DFT results

| Compound | Space group | System | Theory | Result | experiment |
|---|---|---|---|---|---|
| SiC | P-6m2, hexagonal | uniaxially strained by +0.5% along [11-20] | ωB97X | calculated minimum direct band gap 7.320 eV | unstrained SiC (3C, F-43m): smallest direct gap 6.0 eV (298 K) |
| Cd2Mg2SeTe3 | Pmm2, orthorhombic | - | TPSSh | calculated minimum direct band gap 2.043 eV | - |
| B2PAs | I-42d, tetragonal | +1.6% (100) biaxial strain, out-of-plane dimension fixed | PBE0-1/3 | calculated minimum direct band gap 3.240 eV | - |
| HgAl2Te4 | P-42m, tetragonal | - | GW (G₀W₀@HSE06) | calculated minimum direct band gap 1.869 eV | - |
| BaTa2As2O11 | R-3m | -1.2% biaxial strain in the (11-20) plane | GW (G₀W₀@HSE06) | calculated minimum direct band gap 5.269 eV | - |
| Li2GeMoN4 | I-4, tetragonal | +2% (001) biaxial strain, out-of-plane dimension fixed | HSE06 | calculated minimum direct band gap 2.855 eV; E_strain 5.057 meV per atom; half-trace of the in-plane stress tensor (compression negative) 3.287 GPa | - |
| K2NaLiSSe | Pmm2, orthorhombic | - | PBEsol | calculated minimum direct band gap 2.492 eV | - |
| KN3 | P4/mmm, tetragonal | - | SCAN | calculated minimum direct band gap 4.073 eV | - |
| Na3SbTe3 | R3m, rhombohedral | - | MGGAC | calculated minimum direct band gap 1.365 eV | - |
| h-BN | - | strained +1.5% in shear between [0001] and [1-100] | DD-PBE0 | calculated minimum direct band gap 6.836 eV | BN (hexagonal layered, P63/mmc): smallest direct gap 6.36 eV (film, 300 K, photocurrent excitation spectroscopy) |
| K2AuCuTe2 | C2/m, monoclinic | - | HSE06 | calculated minimum direct band gap 2.266 eV | - |
| AlSiCN | P3m1, trigonal | biaxially strained by +1.2% in the (0001) plane | r2SCAN50 | calculated minimum direct band gap 8.035 eV | - |
| Zn3SSe2 | P3m1, trigonal | - | PBEsol+D3 | calculated minimum direct band gap 1.179 eV | - |
| MgCd2SeTe2 | Cm, monoclinic | under 2 GPa pressure | GW (G₀W₀@r2SCAN) | calculated minimum direct band gap 2.347 eV | - |
| SiBiSe3 | P-31m | on the lattice of SiBiTe3 | r2SCAN+rVV10 | calculated minimum direct band gap 0.789 eV | - |
| Ga4Al3N7 | R3m | - | LDA | calculated minimum direct band gap 2.302 eV | - |
| MgB2GeN4 | I-42m | -2.4% uniaxial strain along [100] | TASK | calculated minimum direct band gap 4.375 eV | - |
| Sr3Hf2PbO9 | P-3m1 | on the lattice of Ba3Hf2PbO9 | HSE06 | calculated minimum direct band gap 4.642 eV | - |
| Fr2MgZnI6 | P-3m1, trigonal | - | DD-r2SCANH | calculated minimum direct band gap 4.326 eV | - |
| KNO2 | Imm2 | - | HSE06 | calculated minimum direct band gap 4.698 eV | - |
| Cu2Bi2O2SSe | P4mm, tetragonal | [001] axis strained by +2.4%, remaining dimensions unchanged | HSE06+D3(BJ) | calculated minimum direct band gap 1.614 eV; E_strain 3.350 meV per atom; uniaxial tensile stress (negative in compression) 2.789 GPa | unstrained BiCuOS0.5Se0.5 (alloy, P4/nmm): band gap 0.89 eV (infrared diffuse reflectance) |
| HgCdZn2Te4 | P-4m2, tetragonal | - | HSE06 | calculated minimum direct band gap 1.297 eV | - |
| AlBN2 | Pmn2_1, orthorhombic | -1.5% (001) biaxial strain, out-of-plane dimension fixed | HSE06 | calculated minimum direct band gap 6.266 eV | - |
| ScInGaN3 | P3m1, trigonal | under 6 GPa pressure | SCAN0 | calculated minimum direct band gap 4.094 eV | - |
| TeO2 | Fdd2, orthorhombic | biaxially strained by +3% in the (001) plane | HSE06 | calculated minimum direct band gap 4.855 eV | unstrained TeO2 (alpha-TeO2 (paratellurite), P41212): smallest direct gap 3.79 eV (powder, diffuse reflectance spectroscopy) |
| CsInBr2 | R-3m | +2.25% biaxial strain in the (0001) plane, other dimensions held | HSE06 | calculated minimum direct band gap 3.797 eV; E_strain 3.825 meV per atom; half-trace of the in-plane stress tensor (compression negative) 0.600 GPa | - |
| CsAuCdSe2 | Cmme, orthorhombic | biaxially strained by -1.5% in the (001) plane | RS-DDH | calculated minimum direct band gap 3.341 eV | - |
| SrSnS2 | Pm, monoclinic | with the lattice vectors of SrGeS2 | WC | calculated minimum direct band gap 0.530 eV | - |
| MgBeZn4Te6 | P3m1, trigonal | - | PBEsol+U | calculated minimum direct band gap 1.783 eV | - |
| CdZn4S2Te3 | R3m | - | r2SCAN | calculated minimum direct band gap 0.890 eV | - |
| As4S7 | P-1, triclinic | - | rVV10 | calculated minimum direct band gap 0.394 eV | - |
| Rb2AuF | Cmcm, orthorhombic | - | HSE06 | calculated minimum direct band gap 0.593 eV | - |